According to PET-OMAD, Reuss's bound at 300 K (on a structure that the potential relaxed and DFT didn't), monoclinic TcSiP in C2/m has a KR (300 K, MLIP) of 176 GPa. According to a learned potential, Reuss's bound at 300 K, on a structure that the potential relaxed and DFT didn't, PrPdCd2Zn2 in Amm2 has a KR (300 K, MLIP) of 80.7 GPa. According to a learned potential, Reuss's bound at 300 K, on a structure that the potential relaxed and DFT didn't, tetragonal Ir5Zn2GeB2 in P4/mbm has a KR (300 K, MLIP) of 252.4 GPa. According to a learned potential, Reuss's bound at 300 K, on a structure that the potential relaxed and DFT didn't, γ-lithium iron(III) oxide has a KR (300 K, MLIP) of 123.4 GPa. In experiments on LiFeO2 (disordered rock salt, Fm-3m), the bulk modulus is 152.8 GPa (300 K, synchrotron powder XRD). According to a learned potential, Reuss's bound at 300 K, on a structure that the potential relaxed and DFT didn't, cubic Ba4MgRh6Sb6 in Im-3m has a KR (300 K, MLIP) of 71.3 GPa. According to a learned potential, Reuss's bound at 300 K, on a structure that the potential relaxed and DFT didn't, cubic Sr4LaRh6P6 in Im-3m has a KR (300 K, MLIP) of 112.8 GPa. According to a learned potential, Reuss's bound at 300 K, on a structure that the potential relaxed and DFT didn't, hexagonal BaAu4Si in P6/mmm has a KR (300 K, MLIP) of 90.3 GPa. At the PET-OMAD, Reuss's bound at 300 K (on a structure that the potential relaxed and DFT didn't) level, tetragonal TaSiSb in P4/nmm shows a KR (300 K, MLIP) of 141 GPa. According to a learned potential, Reuss's bound at 300 K, on a structure that the potential relaxed and DFT didn't, cubic Ca4Pd7Ge6 in Im-3m has a KR (300 K, MLIP) of 83.3 GPa. According to PET-OMat, Reuss's bound at 300 K, on a structure that the potential relaxed and DFT didn't, cubic Nd3MgO in Pm-3m has a KR (300 K, MLIP) of 56.5 GPa. According to a learned potential, Reuss's bound at 300 K, on a structure that the potential relaxed and DFT didn't, monoclinic Tm2Hg4Zn3 in C2/m has a KR (300 K, MLIP) of 70.2 GPa. At the a learned potential, Reuss's bound at 300 K, on a structure that the potential relaxed and DFT didn't level, rhombohedral SrTaN2 in R-3m shows a KR (300 K, MLIP) of 190.5 GPa.